First-principles data

- Au-Cu compound AuCu in Pm-3m, -2.4% isotropic strain within the (001) plane: EAM (force field) volume 14.5 Å³ per atom [experiment: unstrained AuCu (P4/mmm): volume 14.39 Å³/atom (diffraction)]
- Hf-Sn compound HfSn2 in Cmcm: r2SCAN-L volume 22.8 Å³ per atom